Simulation summary

We ran rVV10 on Re3S3Se2Te (Cm) and found that its atomic volume is 20.7 Å³ per atom.

When TiMnCoSn (F-43m) (-1.5% biaxial strain in the (001) plane) is calculated with DFT (LDA), the atomic volume is 12.8 Å³ per atom.

When lithia (Li2O) (P4_2/mnm) is calculated with r²SCAN+rVV10, the atomic volume is 9.3 Å³ per atom. Experimentally, Li2O (Fm-3m) has a volume of 8.26 Å³/atom (diffraction).

When Mg3S2Se (R3m) is calculated with DFT-PBEsol, the atomic volume is 23.7 Å³ per atom.

We ran SevenNet-0 (machine-learned potential) on Cr2Te3Se (P2_1) and found that its atomic volume is 23.0 Å³ per atom.

When Ti4VMo3C4 (R3m) is calculated with PET-MAD-S 1.6 (machine-learned potential), the atomic volume is 12.4 Å³ per atom.

We ran PET-OMAD-S (machine-learned potential) on IrRhHgGa (F-43m) and found that its atomic volume is 15.1 Å³ per atom.

We ran SCAN+rVV10 on Ca2Os2Ge2C (C2/m) and found that its atomic volume is 17.9 Å³ per atom.

We ran LDA+SOC on RuRh (P-6m2) and found that its atomic volume is 13.2 Å³ per atom.

We ran PET-OMAD-S (machine-learned potential) on Pb3S2Se (Cmcm) and found that its atomic volume is 26.6 Å³ per atom.

When ZrMoC2 (R3m) is calculated with hybrid DFT (HSE06), the atomic volume is 11.4 Å³ per atom.

When molybdenum(IV) oxide (MoO2) (R3m) is calculated with rVV10, the atomic volume is 11.5 Å³ per atom. As measured, MoO2 (P21/c) has a volume of 10.96 Å³/atom (diffraction).

When 15R-carborundum (ε_[11-20] = -1.6%, uniaxial) is calculated with SevenNet-l3i5 (machine-learned potential), the atomic volume is 10.4 Å³ per atom. As measured, unstrained SiC (P3m1) has a volume of 10.35 Å³/atom (diffraction).

We ran DFT (r2SCAN) on Hf2TiGeC4 (P3m1) and found that its atomic volume is 14.3 Å³ per atom.

We ran PET-MAD-S 1.6+D3(BJ) (machine-learned potential) on BaRa3F8 (Pm-3m) and found that its atomic volume is 21.6 Å³ per atom.

We ran r²SCAN+D3(BJ) on calcium metaborate (CaB2O4) (Cccm) and found that its atomic volume is 9.5 Å³ per atom. Experimentally, CaB2O4 (Pccn) has a volume of 10.35 Å³/atom (diffraction).

We ran PET-MAD-S 1.6 (machine-learned potential) on Ti2Mo2C3N (Cmmm) and found that its atomic volume is 10.2 Å³ per atom.

When GeSnSeTe (R-3m) is calculated with DFT-PBEsol, the atomic volume is 26.0 Å³ per atom.

We ran PET-MAD-S 1.6 (machine-learned potential) on PtAlSi (F-43m) and found that its atomic volume is 16.4 Å³ per atom.

When V2Ru3Zn (P4/mmm) (ε_[001] = -2.4%, uniaxial) is calculated with DFT-PBEsol, the atomic volume is 13.0 Å³ per atom.

When W2IrRu (Cmmm) is calculated with DFT-PBEsol, the atomic volume is 14.6 Å³ per atom.

We ran SevenNet-0 (machine-learned potential) on NiZnAl4 (I4_1/amd) and found that its atomic volume is 16.7 Å³ per atom.

We ran DFT (r2SCAN) on In3Sb2 (P-3m1) and found that its atomic volume is 31.0 Å³ per atom.

When SiO2 (P-3m1) is calculated with HSE06+D3(BJ), the atomic volume is 9.1 Å³ per atom. Measurements on SiO2 (P3221) find a volume of 12.56 Å³/atom (diffraction).